Formula & Symmetry & System & Theory & Mean atomic volume [Å³ per atom] & lab value \\
\hline
RuGaCl6 & R-3 & - & GGA-PBEsol & 20 & - \\
Ag1 La1 Sb1 & #194 & - & HSE & 27 & - \\
As4 Ca2 Ir3 & #99 & ε_[001] = -0.75%, uniaxial & r²SCAN & 19 & - \\
Ba2 Ga1 O1 Sr1 & #123 & - & HSE & 31 & - \\
ordered GaP0.5Sb0.5 & #156 & P3m1 site ordering, fraction of unlike pairs = 38% & SevenNet-0 (machine-learned potential) & 25 & - \\
LaFeO3 & Imma & - & MACE-MPA-0 (machine-learned potential) & 13 & LaFeO3 (Pnma): volume = 12.10 Å³/atom (50 K, diffraction) \\
Cu1 Mo1 Pd1 Pt1 & #216 & - & GGA-PBEsol & 14 & - \\
P4 Se7 Si1 & #164 & - & optB88-vdW & 22 & - \\
ordered Sb0.5P0.5As2Al2 & #160 & - & MACE-MPA-0 (machine-learned potential) & 25 & - \\
As2 Au1 U1 & #129 & - & GGA-PBEsol & 19 & - \\
As3 Rb1 Zn4 & #123 & - & GGA-PBEsol & 22 & volume = 22.52 Å³/atom (200 K, diffraction) \\
Nb1 Ni2 Ti1 Zn2 & #164 & +0.75% isotropic strain within the (0001) plane & SevenNet-l3i5 (machine-learned potential) & 14 & - \\
S1 Se1 Sn6 Te4 & #8 & - & DFT-LDA & 32 & - \\
O8 U3 & #65 & +2.25% isotropic strain within the (010) plane & MS1 & 16 & unstrained O8 U3 (C222): volume = 15.08 Å³/atom (diffraction) \\
Ba2 O6 Ru1 Ti1 & #123 & P4/mmm site ordering, fraction of unlike pairs = 67% & PET-OMat-S (machine-learned potential) & 13 & - \\
Mg3VNi4 & R-3m & -1.6% uniaxial strain along [11-20] & SevenNet-l3i5 (machine-learned potential) & 14 & - \\
ordered Mg0.5Zn0.5TaPt2 & #166 & - & optB88-vdW & 16 & - \\
stannite Cu2HgSnSe4 & - & -1.2% isotropic strain within the (001) plane & r²SCAN & 25 & unstrained Cu2HgSnSe4 (I-42m): volume = 24.25 Å³/atom (diffraction) \\
N4 Sn1 Y2 Zn1 & #6 & - & GGA-PBEsol & 16 & - \\
Ni2In-type BaF2 & - & - & DFT-LDA & 16 & BaF2 (Fm-3m): volume = 19.86 Å³/atom (diffraction) \\
Cr3 Ge2 V3 & #155 & -0.8% isotropic strain within the (0001) plane & PET-OMat-S (machine-learned potential) & 13 & - \\
Cd3ZnS2Te2 & Pm & - & Stillinger-Weber (force field) & 28 & - \\
Al2 Ga1 Pd3 Zr3 & #38 & Amm2 site ordering, fraction of unlike pairs = 50% & r²SCAN & 18 & - \\
Cl2 Cs1 Hg1 N1 O3 & #194 & - & MACE-MPA-0 (machine-learned potential) & 23 & - \\
Al2 Cu4 Nb1 Ti1 & #123 & -1% isotropic strain within the (001) plane & r²SCAN & 14 & - \\
Ga1 N4 Sc2 Y1 & #1 & P1 site ordering, fraction of unlike pairs = 54% & r²SCAN & 12 & - \\
ordered GaSi0.5Ge0.5O3 & #157 & under 9 GPa pressure & SevenNet-0 (machine-learned potential) & 12 & - \\
Co6 Ge4 Pt1 & #156 & - & SevenNet-0 (machine-learned potential) & 13 & - \\
Ge6 Pb1 Si5 & #156 & under 1.5 GPa pressure & BEEF-vdW & 23 & - \\
Ag1 S2 Te1 & #31 & under 4 GPa pressure & GGA-PBEsol & 21 & - \\
Br6 Na1 Rh1 & #148 & - & SevenNet-l3i5 (machine-learned potential) & 31 & - \\
As2 La1 Mg2 & #164 & +3% isotropic strain within the (0001) plane & GGA-PBEsol & 24 & - \\